Computed values

Calculations on Hf3Te2 (I4/mmm) (uniaxial [100] strain of +1.5%) with r2SCAN+D3(BJ) yield a DOS within ~0.2 eV of EF of 0.400 states/eV per atom, a strain energy per atom of 1.546 meV/atom and a uniaxial normal stress (compression negative) of 1.523 GPa.

Calculations on YPt2Pb (P63/mmc) with HSE06 yield a DOS within ~0.2 eV of EF of 0.371 states/eV per atom.

With vdW-DF3-opt2, we obtain for Nb5MoRu4 (P4/mmm) an E_f of -0.20 eV per atom.

With rVV10, we obtain for HgInTeI (P3m1) a lowest optical phonon frequency at Γ (imaginary shown as negative) of 21.86 cm⁻¹.

Calculations on Sr2ZrPdO6 (Fm-3m) with CAM-B3LYP yield a calculated minimum vertical band gap of 6.325 eV.

Calculations on SrCrF6 (Fm-3m) with HSE12s yield a magnetic moment of 0.25 μ_B/atom.

Calculations on Li3NbS2Se2 (Cc) with r²SCAN (remark: doubtful: a label or description may not fit the structure that was computed) yield a calculated bandgap of 2.75 eV.

With SCAN, we obtain for Ba2Zr2N5 (P4/mmm) (on the lattice of Ba2Zr2O5) a calculated bandgap of 0.00 eV.

When Mn3WO6 (R-3) is measured, the volume is 11.96 Å³/atom (diffraction). With GGA-PBEsol, we obtain for Mn3WO6 (R-3) (remark: not the ground state) an average volume per atom of 11.6 Å3/atom.

Calculations on SrCd2Br6 (C2/m) with GGA-PBEsol yield an average volume per atom of 32.9 Å3/atom.

Calculations on RbK2Cu3P2 (R-3m) (under uniaxial strain of +2.25% in the [11-20] direction, other dimensions fixed) with PBE0 yield a calculated minimum vertical band gap of 2.796 eV, a strain energy per atom of 1.588 meV/atom and a uniaxial normal stress (compression negative) of 0.899 GPa.

With HSE06, we obtain for NaLaAg2Cl6 (R3) (at 6 GPa) (remark: doubtful) a harmonic mean of the directional hole effective masses of 1.304 mₑ.

Calculations on SbInF6 (R-3) with r²SCAN yield an average volume per atom of 16.0 Å3/atom.

Calculations on BaCaTaNbO6 (F-43m) (uniaxial [001] strain of +3%) with r²SCAN yield a DOS within ~0.2 eV of EF of 0.269 states/eV per atom, a strain energy per atom of 10.70 meV/atom and a uniaxial normal stress (compression negative) of 8.294 GPa.

Experimentally, LuB2C2 (P4/mbm) has a volume of 9.76 Å³/atom (diffraction). Calculations on LuB2C2 (P4/mbm) with GGA-PBEsol yield an average volume per atom of 9.5 Å3/atom.

With WC, we obtain for NaLiWO4 (I-4) an average volume per atom of 16.6 Å3/atom.

Calculations on Ag8Al3Ga3 (Pm) (Pm-type order, 58% pairs of dissimilar atoms) with rMS-RPBEl (remark: doubtful: it includes the strain energy of another functional's geometry) yield a relative energy taking the Pm atomic ordering with 67% unlike-species pairs as zero of 0.562 meV/atom.

Calculations on Y2Au2In (P4/mbm) with v2-sregTM yield a DOS within ~0.2 eV of EF of 0.677 states/eV per atom.

Calculations on MoCo4Cu (I422) with PBEsol+DMFT yield a maximum PM-phase persistent d-shell moment of 0.497 μB, a largest instantaneous d-shell magnetic moment of 1.785 μB and a quasiparticle mass enhancement of 1.949.

Calculations on Ge3Si3C2 (Pm) (+1.5% biaxial strain parallel to (001), zero out-of-plane strain) with HSE06 yield a calculated bandgap of 0.00 eV.

Calculations on Sr3CdO4 (Pm-3m) with MACE-MPA-0 (machine-learned potential) yield an average volume per atom of 16.5 Å3/atom.

Calculations on BaOsGeO6 (P-31m) with TM (remark: doubtful: it includes the strain energy of another functional's geometry) yield an E_f of -1.61 eV per atom.

With MACE-MPA-0 (machine-learned potential), we obtain for CdCu4S5 (I-4) an E_f of -0.25 eV per atom.

With MACE-MPA-0 (machine-learned potential), we obtain for CaZnPH (P63mc) a bulk modulus K of 65 GPa.